Calculations on L12 Pt3Ti (Pm-3m, No. 221) with DFT (PBEsol) yield a lattice constant a of 3.900 Å. When Pt3Ti (Pm-3m) is measured, a = 3.916 Å (experimental value quoted from earlier literature).